formula & space group & case & theory & remark & result & expt. \\
\hline
AgLiMgO2 & #12 & - & r²SCAN & - & energy of formation -1.61 eV/atom & - \\
ZnCo2Ga & Fm-3m & - & GGA-PBEsol & - & mean Fermi velocity 3.602 10⁵ m/s & - \\
Cs2RbKF4 & #10 & - & r2SCAN+D3(BJ) & - & mean electronic relative permittivity 2.178; long-wavelength refractive index (mean over directions) 1.476 & - \\
TiZrMo2Si2 & #107 & - & GGA-PBEsol & - & lowest optical phonon at the zone centre (negative if imaginary) 140.4 cm⁻¹ & - \\
Pd5Sn & #12 & (010)-plane biaxial strain: +1.5% & PET-OMat-S (machine-learned potential) & - & lowest optical phonon at the zone centre (negative if imaginary) 95.83 cm⁻¹ & - \\
ScInSb2Te6 & #44 & - & HSE & doubtful: it relaxed to a cell whose proportions differ from the given one's by over 8% & volume 33.1 Å³/atom & - \\
B19 VPt & #51 & uniaxial [001] strain of +4.5% & r²SCAN & - & density of states within about 0.2 eV of the Fermi level 1.033 states/eV per atom; mean Fermi velocity 3.152 10⁵ m/s; energy relative to the unstrained cell 25.77 meV/atom; uniaxial stress, positive in tension 12.35 GPa & - \\
La2Zn2PSbO2 & #99 & uniaxial [100] strain of +1.5% & r²SCAN & - & volume 19.9 Å³/atom & - \\
Sr2AuIn3 & #8 & - & PET-OMat-S (machine-learned potential) & - & energy of formation -0.56 eV/atom & - \\
BaPb3SbSe2Br & #71 & - & GGA-PBEsol & - & highest zone-centre vibration of the computed cell 160.7 cm⁻¹ & - \\
BeZn3Te4 & P-4m2 & +2.4% biaxial strain in the (100) plane & OFR2 & - & volume 27.2 Å³/atom & - \\
V2CGe & P63/mmc & - & GGA-PBEsol & - & phonon-limited resistivity at 300 K 22.7 μΩ cm & resistivity = 21 μΩ cm (295 K) \\